First-principles data

rhombohedral Br6 K1 Pb2 Tl1 (R3, no. 146) by PBEsol → static permittivity 17.5
cubic Au1 Ca1 Sb1 (F-43m, no. 216) by r2SCAN → volume 25.8 Å³/atom; vs measured: Au1 Ca1 Sb1 (P63/mmc): volume 23.85 Å³/atom (diffraction)